Calculated properties

MACE-MPA-0 (machine-learned potential) predicts that AlInAg2Se4 (Aem2) has a G_H of 11.76 GPa, a Young's modulus E in the Hill approximation of 32.31 GPa, a maximum phonon frequency at Γ (simulation cell) of 366.6 cm^-1, a relative energy E_rel (reference: I-4 ordering) of 39.68 meV atom⁻¹, an isotropic Poisson ratio (VRH) of 0.373 and a longitudinal sound velocity v_l (polycrystalline) of 3.376 km s⁻¹. PET-OMat-S (machine-learned potential) gives Al3V3N8 (P-6) a G_H of 44.75 GPa, a Young's modulus E in the Hill approximation of 123.0 GPa, an elastic constant C11 of 219.1 GPa, an elastic constant C12 of 142.3 GPa, an elastic constant C13 of 114.5 GPa and an elastic constant C33 of 290.0 GPa. MACE-MPA-0 (machine-learned potential) predicts that manganese nickel nitride (P-4m2) (remark: doubtful) has a G_H of 98.46 GPa, a Young's modulus E in the Hill approximation of 226.4 GPa, a maximum phonon frequency at Γ (simulation cell) of 702.2 cm^-1, an isotropic Poisson ratio (VRH) of 0.150, a longitudinal sound velocity v_l (polycrystalline) of 5.658 km s⁻¹ and a polycrystalline shear wave velocity of 3.631 km s⁻¹. PET-OMat-S (machine-learned potential) predicts that In5P3As2 (R3m) has a G_H of 28.95 GPa, a Young's modulus E in the Hill approximation of 73.58 GPa, an elastic constant C11 of 97.70 GPa, an elastic constant C12 of 34.62 GPa, an elastic constant C13 of 27.65 GPa and an elastic constant C33 of 105.8 GPa. PET-OMAD-S (machine-learned potential) predicts that Sn2Li3Ag3 (Pmm2) has a G_H of 34.39 GPa and a Young's modulus E in the Hill approximation of 86.37 GPa. SevenNet-l3i5+D3(BJ) (machine-learned potential) gives ScLa5O9 (R3) a G_H of 29.09 GPa, a Young's modulus E in the Hill approximation of 78.57 GPa, an elastic constant C11 of 167.6 GPa, an elastic constant C12 of 99.79 GPa, an elastic constant C13 of 53.28 GPa and an elastic constant C33 of 96.48 GPa. GGA-PBE gives ZnBe3O4 (I-42m) a G_H of 106.6 GPa, a Young's modulus E in the Hill approximation of 268.1 GPa, an elastic constant C11 of 287.3 GPa, an elastic constant C12 of 136.8 GPa and an elastic constant C13 of 140.2 GPa. PET-MAD-S 1.6 (machine-learned potential) predicts that C15 Pt2Y has a G_H of 70.94 GPa, a Young's modulus E in the Hill approximation of 184.2 GPa, an elastic constant C11 of 222.3 GPa, an elastic constant C12 of 117.1 GPa, an elastic constant C44 of 86.67 GPa and an isotropic Poisson ratio (VRH) of 0.298. r²SCAN gives InGa2YN4 (P2/m) a G_H of 76.45 GPa, a Young's modulus E in the Hill approximation of 201.9 GPa, an isotropic Poisson ratio (VRH) of 0.321, a longitudinal sound velocity v_l (polycrystalline) of 6.345 km s⁻¹ and a polycrystalline shear wave velocity of 3.260 km s⁻¹. As measured, As2Se3 (amorphous) has a shear modulus of 7 GPa (solid-like (unrelaxed) modulus of the glass) and a Young's modulus of 18.5 GPa. As measured, As2Se3 (amorphous, glass) has a Poisson's ratio of 0.288. PBE+D4 predicts that arsenic triselenide (C2/m) has a G_H of 25.07 GPa, a Young's modulus E in the Hill approximation of 60.23 GPa and an isotropic Poisson ratio (VRH) of 0.201. MACE-MPA-0 (machine-learned potential) predicts that PbLi2O2 (C2/c) has a G_H of 12.63 GPa, a Young's modulus E in the Hill approximation of 34.34 GPa, an isotropic Poisson ratio (VRH) of 0.359, a longitudinal sound velocity v_l (polycrystalline) of 3.212 km s⁻¹, a polycrystalline shear wave velocity of 1.505 km s⁻¹ and a Θ_D (elastic) of 204.2 K. Experimentally, Fe4N (Pm-3m) has a Young's modulus of 159 GPa (powder, nanoindentation). SevenNet-l3i5 (machine-learned potential) gives Fe4N (Pm-3m) a G_H of 54.90 GPa, a Young's modulus E in the Hill approximation of 159.4 GPa, an elastic constant C11 of 649.9 GPa, an elastic constant C12 of 498.9 GPa, an elastic constant C44 of 44.27 GPa and an isotropic Poisson ratio (VRH) of 0.452. GGA-PBE gives yttrium chloride (Pm-3m) a G_H of 16.75 GPa, a Young's modulus E in the Hill approximation of 43.60 GPa, an elastic constant C11 of 96.24 GPa, an elastic constant C12 of 6.79 GPa and an elastic constant C44 of 7.43 GPa. PET-MAD-S 1.6 (machine-learned potential) gives NbAuCGe (R3m) a G_H of 18.99 GPa, a Young's modulus E in the Hill approximation of 54.19 GPa, an elastic constant C11 of 148.7 GPa, an elastic constant C12 of 80.78 GPa, an elastic constant C13 of 121.0 GPa and an elastic constant C33 of 246.6 GPa. MACE-MPA-0 (machine-learned potential) gives GaIn3N3Sb (Pmm2) a G_H of 31.82 GPa and a Young's modulus E in the Hill approximation of 84.83 GPa. When Li4SiO4 (P21/m) is measured, the Young's modulus is 138 GPa (ceramic) and the Poisson's ratio is 0.24 (polycrystal, 293 K, 10% porosity). MACE-MPA-0 (machine-learned potential) gives lithium orthosilicate (Cmcm) a G_H of 53.91 GPa, a Young's modulus E in the Hill approximation of 134.4 GPa, an isotropic Poisson ratio (VRH) of 0.247, a longitudinal sound velocity v_l (polycrystalline) of 8.286 km s⁻¹, a polycrystalline shear wave velocity of 4.805 km s⁻¹ and a Θ_D (elastic) of 750.4 K. In the lab, PbTiO3 (Pm-3m) shows a C11 of 234 GPa (cubic paraelectric, 783 K) and a C44 of 62 GPa (cubic paraelectric, 783 K). In the lab, PbTiO3 (P4mm) shows a Young's modulus of 81 GPa (298 K). PET-OMAD-S (machine-learned potential) predicts that cubic perovskite lead titanate has a G_H of 91.62 GPa, a Young's modulus E in the Hill approximation of 234.2 GPa, an elastic constant C11 of 294.8 GPa, an elastic constant C12 of 116.6 GPa and an elastic constant C44 of 93.35 GPa. PET-MAD-S 1.6 (machine-learned potential) gives MoTiC (P31m) a G_H of 104.3 GPa, a Young's modulus E in the Hill approximation of 267.7 GPa, an elastic constant C11 of 338.6 GPa, an elastic constant C12 of 133.2 GPa, an elastic constant C13 of 140.1 GPa and an elastic constant C33 of 343.6 GPa. SevenNet-l3i5 (machine-learned potential) predicts that Al2CuRu (Cmmm) has a G_H of 48.76 GPa, a Young's modulus E in the Hill approximation of 130.7 GPa, an isotropic Poisson ratio (VRH) of 0.341, a longitudinal sound velocity v_l (polycrystalline) of 6.022 km s⁻¹, a polycrystalline shear wave velocity of 2.960 km s⁻¹ and a Θ_D (elastic) of 390.3 K. r²SCAN predicts that CuAu-ordered Ga2AsSb has a G_H of 39.74 GPa, a Young's modulus E in the Hill approximation of 98.08 GPa, an elastic constant C11 of 121.1 GPa, an elastic constant C12 of 20.25 GPa and an elastic constant C13 of 42.55 GPa. ADP (force field) predicts that CuTa (C2/m) (remark: doubtful: it relaxed to a cell whose proportions differ from the given one's by over 8%) has a G_H of 50.22 GPa and a Young's modulus E in the Hill approximation of 139.5 GPa. GFN1-xTB (tight binding) predicts that InGa4As5 (R3m) has a G_H of 26.06 GPa, a Young's modulus E in the Hill approximation of 68.03 GPa, an elastic constant C11 of 96.40 GPa, an elastic constant C12 of 40.05 GPa, an elastic constant C13 of 35.55 GPa and an elastic constant C33 of 108.7 GPa. SevenNet-0 (machine-learned potential) gives Ru2CoCuAl2 (P4/mmm) a G_H of 53.87 GPa, a Young's modulus E in the Hill approximation of 149.0 GPa, an elastic constant C11 of 235.3 GPa, an elastic constant C12 of 185.4 GPa, an elastic constant C13 of 203.7 GPa and an elastic constant C33 of 277.4 GPa. PET-OMAD-S (machine-learned potential) predicts that NbTaSb2 (Pc) has a G_H of 65.39 GPa, a Young's modulus E in the Hill approximation of 169.8 GPa, an isotropic Poisson ratio (VRH) of 0.298, a longitudinal sound velocity v_l (polycrystalline) of 4.686 km s⁻¹, a polycrystalline shear wave velocity of 2.512 km s⁻¹ and a Θ_D (elastic) of 304.0 K.